Compound & Symmetry & Case & Functional & Calculated lowest direct bandgap [eV] & lab value \\
\hline
Hf$_{2}$ZrSe$_{6}$ (hafnium zirconium selenide) & P-3m1 & under biaxial strain of +2.4% in the (0001) plane & PBE+D3(BJ) & 0.834 & - \\
aluminium phosphate (AlPO$_{4}$) & I-4 & +1.2% [110] uniaxial strain & AM05 & 6.175 & - \\
3C-silicon carbide & - & - & optB88-vdW & 4.675 & smallest direct gap = 6.0 eV (cubic, 300 K) \\
InGaN2 & P-4m2 & +1.8% shear strain between [110] and [001] & GGA-PBEsol & 0.283 & In0.5Ga0.5N (alloy, wurtzite, P63mc): band gap = 1.75 eV (film, 295 K, optical absorption) \\
ordered Mg$_{0.5}$Zn$_{0.5}$Se & R-3m & - & HSE06@PBE & 1.533 & - \\
wurtzite magnesia & P6$_{3}$mc & at p = 1.5 GPa & PBEsol+D3 & 3.317 & MgO (rock-salt, Fm-3m) at ambient pressure: band gap = 7.8 eV (approximate) \\
ordered Ge$_{0.25}$Si$_{0.75}$ & P2/m & keeping the SnSi$_{3}$ lattice & r²SCAN & 1.047 & - \\
BaSc2SnO6 & R32 & at 4 GPa & r²SCAN & 1.757 & - \\